At the PBEsol level, Ga1 Lu4 Zn3 [P4/mmm] shows a cell volume per atom of 20.3 Å^3/atom.

At the PET-MAD-S 1.6 (machine-learned potential) level, Pb2Sn3HgTe6 [C2/m] shows a cell volume per atom of 32.8 Å^3/atom.

At the PBEsol level, Al2 Cu1 Ru1 [Imm2] shows a cell volume per atom of 13.5 Å^3/atom.

At the HSE06 level, Bi4 Cu1 Pd3 Sr2 [P$\bar{4}$m2] (-0.8% uniaxial strain along [100]) shows a cell volume per atom of 25.3 Å^3/atom.

At the BEEF-vdW level, Ti2TeSe [P-6m2] shows a cell volume per atom of 19.4 Å^3/atom.

According to r²SCAN, Cd1 N1 Zr3 [Cmcm] has a cell volume per atom of 18.4 Å^3/atom.

According to HSE06, Ge4 Ru1 [P3$_{1}$21] has a cell volume per atom of 17.2 Å^3/atom.

According to r²SCAN, C2 Se1 Sn1 Ti4 [P$\bar{6}$m2] (at 5 GPa) has a cell volume per atom of 13.8 Å^3/atom.

At the PET-OMat-S (machine-learned potential) level, Hf1 O8 Ta1 Ti2 [C2/m] shows a cell volume per atom of 11.6 Å^3/atom.

At the WC level, Si-III (+1.2% uniaxial strain along [001]) shows a cell volume per atom of 18.2 Å^3/atom. Experimentally, unstrained Si (Ia-3) has a volume of 18.26 Å³/atom (diffraction).

At the r²SCAN level, Co1 Cu1 Ir1 Ti1 [F$\bar{4}$3m] (remark: doubtful) shows a cell volume per atom of 13.2 Å^3/atom.

According to PET-OMat-S (machine-learned potential), MoPtCo6 [P4/mmm] has a cell volume per atom of 11.8 Å^3/atom.

At the r²SCAN level, Ge1 O3 Sn1 [Cmcm] shows a cell volume per atom of 13.0 Å^3/atom.

According to PET-MAD-S 1.6 (machine-learned potential), coesite (SiO$_{2}$) (-0.8% biaxial strain in the (010) plane) has a cell volume per atom of 11.3 Å^3/atom. As measured, unstrained SiO2 (C2/c) has a volume of 11.39 Å³/atom (diffraction).

According to PBEsol, Ac1 La1 Se1 Te3 Tl2 [P1] has a cell volume per atom of 36.0 Å^3/atom.

According to PBEsol, Au1 Cr1 Rh1 [P4/nmm] (remark: not the ground state; doubtful) has a cell volume per atom of 14.0 Å^3/atom.

According to LDA, Pb1 S3 Sn2 [P$\bar{3}$m1] has a cell volume per atom of 23.6 Å^3/atom.

At the BLYP level, Ba2 Ge1 S3 [C2/c] shows a cell volume per atom of 32.0 Å^3/atom.

At the r²SCAN level, Ba2IrNiZn6 [R-3m] shows a cell volume per atom of 21.5 Å^3/atom.

At the PBEsol level, Pu4BiP3 [Pm-3m] shows a cell volume per atom of 24.3 Å^3/atom.

At the HSE06 level, chalcopyrite CuAlTe$_{2}$ shows a cell volume per atom of 27.7 Å^3/atom.

According to r²SCAN, Br2 I4 K2 Nb1 [I4/mmm] has a cell volume per atom of 38.2 Å^3/atom.

At the N12 level, Cd2 Hg3 S2 Se3 [Cm] (-3.6% biaxial strain in the (100) plane) shows a cell volume per atom of 26.6 Å^3/atom.

According to PET-MAD-S 1.6 (machine-learned potential), N1 O2 Sr1 Ta1 [Pmc2$_{1}$] has a cell volume per atom of 13.3 Å^3/atom.